compound  symmetry  case  functional  remark  result  measured
trigonal Ta3Cr2Mo4  P-3m1  +2.25% uniaxial strain along [1-100]  vdW-DF-cx  -  electronic density of states near the Fermi level (within about 0.2 eV) 0.602 states/eV per atom  -
tetragonal Fe3Pd5  P4/mmm  -  DFT (LDA)  -  electronic density of states near the Fermi level (within about 0.2 eV) 0.726 states/eV per atom; DOS spin polarization near E_F -50.53 %; highest spin moment of any atom 2.936 μB  -
trigonal Ir3AgCu2  P3m1  +0.5% biaxial strain in the (10-10) plane  r2SCAN-L  -  electronic density of states near the Fermi level (within about 0.2 eV) 0.841 states/eV per atom  -
tetragonal HfTi4N5  I4/mmm  +2.25% uniaxial strain along [110]  hybrid DFT (HSE06)  -  electronic density of states near the Fermi level (within about 0.2 eV) 0.341 states/eV per atom; E_strain 7.795 meV atom⁻¹; uniaxial stress (tension positive) 10.69 GPa  -
monoclinic AlBPSb  Pm  -1% biaxial strain in the (001) plane  hybrid DFT (HSE06)  doubtful: the k-mesh, or the interpolation on it, may be too coarse  electronic density of states near the Fermi level (within about 0.2 eV) 0.073 states/eV per atom  -
L10 NiPt  P4/mmm  +2.4% biaxial strain in the (100) plane, other dimensions held  r2SCAN+SOC  -  electronic density of states near the Fermi level (within about 0.2 eV) 1.070 states/eV per atom; highest spin moment of any atom 0.920 μB; max. abs. orbital moment on a single atom 0.069 μB  unstrained Ni0.5Pt0.5 (alloy, Fm-3m): ordered moment = 0.28 μB (for Ni, magnetic diffuse neutron scattering)
monoclinic CoSn  C2/m  -  r2SCAN+rVV10  -  electronic density of states near the Fermi level (within about 0.2 eV) 0.695 states/eV per atom  -
tetragonal CaPtSb2  P4/nmm  on the lattice of CaNiSb2  DFT (r2SCAN)  -  electronic density of states near the Fermi level (within about 0.2 eV) 0.420 states/eV per atom  -
monoclinic Sc4FeSeS2  P2/m  -  DFT (PBEsol)  -  electronic density of states near the Fermi level (within about 0.2 eV) 0.344 states/eV per atom; VRH shear modulus G 52.29 GPa; polycrystalline Young's modulus (Hill) 131.4 GPa; Voigt-Reuss-Hill Poisson ratio ν_VRH 0.257; longitudinal wave velocity of the polycrystalline aggregate 6.049 km s⁻¹; polycrystalline shear wave velocity 3.461 km s⁻¹  -
hexagonal ZnHgSb  P63mc  -  DFT (PBEsol)  doubtful  electronic density of states near the Fermi level (within about 0.2 eV) 0.455 states/eV per atom  -
tetragonal La2In2Ge2O  I4/mmm  on the lattice of La2Y2Ge2O  hybrid DFT (HSE06)  -  electronic density of states near the Fermi level (within about 0.2 eV) 0.334 states/eV per atom  -
hexagonal Y2PbC  P63/mmc  -  DFT (r2SCAN)  -  electronic density of states near the Fermi level (within about 0.2 eV) 0.371 states/eV per atom; VRH shear modulus G 50.59 GPa; polycrystalline Young's modulus (Hill) 125.3 GPa; elastic constant C11 153.3 GPa; elastic constant C12 47.81 GPa; elastic constant C13 40.91 GPa  -
monoclinic La2IrRu2Ni  C2/m  -  DFT (PBEsol)  -  electronic density of states near the Fermi level (within about 0.2 eV) 0.837 states/eV per atom  -
orthorhombic TiV2W  Immm  -3% biaxial strain in the (100) plane, other dimensions held  vdW-DF3-opt2  -  electronic density of states near the Fermi level (within about 0.2 eV) 1.356 states/eV per atom; Fermi velocity averaged over the Fermi surface 3.234 10⁵ m/s  -
tetragonal SrScSb  I4/mmm  -  optB86b-vdW  -  electronic density of states near the Fermi level (within about 0.2 eV) 1.272 states/eV per atom  -
trigonal Mo3Co2NiSi3  P3m1  -1% uniaxial strain along [1-100]  DFT (PBEsol)  -  electronic density of states near the Fermi level (within about 0.2 eV) 0.603 states/eV per atom; E_strain 0.373 meV atom⁻¹; uniaxial stress (tension positive) -0.962 GPa  -
beta-Cr2N  -  +1% uniaxial strain along [1-100]  WC  -  electronic density of states near the Fermi level (within about 0.2 eV) 1.024 states/eV per atom  -
trigonal YScAu2Si2  P3m1  -  mBEEF  -  electronic density of states near the Fermi level (within about 0.2 eV) 0.440 states/eV per atom  -
orthorhombic LaCoIrAsP  C222  -  hybrid DFT (HSE06)  -  electronic density of states near the Fermi level (within about 0.2 eV) 0.320 states/eV per atom  -
cubic LaCu5  F-43m  -  vdW-DF-cx  -  electronic density of states near the Fermi level (within about 0.2 eV) 0.486 states/eV per atom  -
tetragonal Ti5Pd2  I4/mmm  -  DFT (PBEsol)  -  electronic density of states near the Fermi level (within about 0.2 eV) 1.153 states/eV per atom  -
monoclinic TiPtSe4  P2/m  at 1.5 GPa  r2SCAN+D3(BJ)  -  electronic density of states near the Fermi level (within about 0.2 eV) 0.177 states/eV per atom  -
Cs2CuSnTeSe3  Cm  -  optB88-vdW  -  electronic density of states near the Fermi level (within about 0.2 eV) 0.841 states/eV per atom; highest spin moment of any atom 0.000 μB  -
orthorhombic La2NiCu  Amm2  +2.25% shear strain between [100] and [001]  WC  -  electronic density of states near the Fermi level (within about 0.2 eV) 0.971 states/eV per atom; Fermi velocity averaged over the Fermi surface 2.837 10⁵ m/s; E_strain 0.429 meV atom⁻¹; shear stress σ_s 0.384 GPa  -